Calculated properties

Formula	Space group	System	Theory	Volume [Å³/atom]	experimental value
ZnCsI3	Cmc21	P = 1.5 GPa	DFT-PBEsol	37.3	-
SnMoW6	Pm-3	-	DFT-r2SCAN	16.5	-
RuHf2N3	I4/mmm	-	SevenNet-l3i5 (machine-learned potential)	11.3	-
In2Ga3As2Sb3	Imm2	-	DFT-r2SCAN	28.7	-
CdCa3F4Cl4	Pm	-	SevenNet-0+D3(BJ) (machine-learned potential)	19.9	-
Ti2SSe3	Pm	-1.5% uniaxial strain along [100]	HSE06+D3(BJ)	19.5	-
CdAu2	Immm	-	BEEF-vdW	19.6	-
α-Ti	P63/mmc	-0.5% uniaxial strain along [11-20]	MACE-MPA-0 (machine-learned potential)	17.3	unstrained Ti (P63/mmc): volume = 17.66 Å³/atom (diffraction)
zinc selenide (ZnSe)	P63/mmc	-	DFT-PBEsol	18.4	ZnSe (F-43m): volume = 22.55 Å³/atom (diffraction)
Pb6Sn3Si	R3m	-	DFT-PBEsol	37.0	-
1T-NbSe2	P-3m1	-	rVV10	22.7	NbSe2 (P-6m2): volume = 22.24 Å³/atom (diffraction)
W3N	P6322	-	DFT-HSE06	13.1	-
Ni3Sn	P63/mmc	+1.2% uniaxial strain along [1-100]	DFT-r2SCAN	12.6	unstrained Ni3Sn (P63/mmc): volume = 12.89 Å³/atom (diffraction)
SnMgP2	I-42d	-	DFT-PBEsol	24.8	-
AlZnCuPd	F-43m	-	DFT-HSE06	13.7	-
Ga2W5Hf	P-4m2	-	PET-OMat-S (machine-learned potential)	16.3	-